DFT results

monoclinic NbPt2Se4Te2 (space group C2/m, no. 12) by PBEsol => electronic density of states near the Fermi level (within about 0.2 eV) 0.811 states/eV per atom
cubic Ca3InO (space group Pm-3m, no. 221) by r2SCAN => volume 23.0 Å^3/atom
HfAuAl (space group P-6m2) by PBEsol (remark: without LO-TO splitting) => ω_max(Γ) 337 cm^-1
tetragonal MgSn3 (space group I4/mmm, no. 139) by MS1 (remark: doubtful) => electronic density of states near the Fermi level (within about 0.2 eV) 0.503 states/eV per atom, average Fermi velocity 10.27 10⁵ m/s
trigonal TiHfPtSe6 (space group P312, no. 149) by HSE06 => calculated bandgap 0.92 eV
BaO2 (space group Cmcm) by r2SCAN => volume 20.5 Å^3/atom [experiment: BaO2 (I4/mmm): volume = 16.52 Å³/atom (diffraction)]
rock-salt strontium oxide (space group Fm-3m, no. 225) by sX-LDA (remark: doubtful: the cell isn't fully relaxed) => calculated bandgap 4.51 eV [experiment: band gap = 5.8 eV]
hexagonal ZrPdSi (space group P-62m, no. 189) by LDA (remark: doubtful: it includes the strain energy of another functional's geometry) => formation energy -1.03 eV atom⁻¹
KICl (space group Cm) by PBEsol => lowest Γ-point phonon frequency excluding acoustic modes (imaginary reported as negative) 10.69 cm^-1, average high-frequency dielectric constant 3.320, n_∞ (orientational average) 1.822
cubic NaSrAs (space group F-43m, no. 216) by optB88-vdW => electron effective mass 0.18 m₀
rhombohedral Cd3HgSeTe3 (space group R3m, no. 160) by vdW-DF2 => volume 38.0 Å^3/atom
tetragonal ordered Ga0.2Al0.8N (space group I4/m, no. 87), uniaxial strain ε = +1% along [001] by r2SCAN => calculated direct gap E_g,dir 4.477 eV